Formula	Space group	System	Method	Néel temperature by the fit to orders in HSE06 [K]	expt.
Co3O4	Fd-3m	transition: Néel	HSE06 fit to orders, Monte Carlo	14	Néel temperature 30 K